fluorite-type PbF₂ by GGA-PBE -> unit-cell parameter a 5.992 Å, crystallographic density D_x 7.568 g/cm^3, mean NN distance 2.595 Å, closest atom–atom distance 2.595 Å [experiment: a = 5.94 Å, density 7.79 g/cm³ (fluorite, single crystal, 300 K, X-ray density)]
ordered AlAs₀.₅Sb₀.₅ [#216] by GGA-PBEsol -> unit-cell parameter a 11.86 Å
rock-salt PbSe [Fm-3m], Cl substituting for Se, 1 in 16 by GGA-PBE -> unit-cell parameter a 6.225 Å, mean dopant-site bond length (CN = 6) 3.207 Å, relative change in volume per atom 0.332 %
Al₄TeSe₂S [#156], substitutional Bi impurity at the Se site (site 2 of 2), 1 out of 8 by PBE+D3(BJ) -> unit-cell parameter a 3.770 Å, c lattice constant 16.66 Å, mean dopant-site bond length (CN = 3) 2.762 Å, relative change in volume per atom 1.771 %